DFT results

brannerite-type ZnV2O6 (space group C2/m), -3.6% uniaxial strain along [010], other dimensions held; LDA; calculated E_gap 2.1 eV [expt.: unstrained ZnV2O6 (C2/m): band gap = 2.09 eV (powder, diffuse reflectance)]
kesterite Cu₂HgSnSe₄, +1% biaxial strain in the (001) plane; SevenNet-l3i5 (machine-learned potential); atomic volume 26 A^3/atom [expt.: unstrained Cu2HgSnSe4 (I-42m): volume = 24.25 Å³/atom (diffraction)]
delta′-niobium nitride; WC; atomic volume 10 A^3/atom [expt.: volume = 10.55 Å³/atom (diffraction)]
HgSiSb₂ (space group R3m), on the lattice of PbSiSb2; optB88-vdW; D(E) averaged from about 0.2 eV below to about 0.2 eV above E_F 0.806 states/eV per atom; avg. Fermi velocity v_F 3.581 10⁵ m/s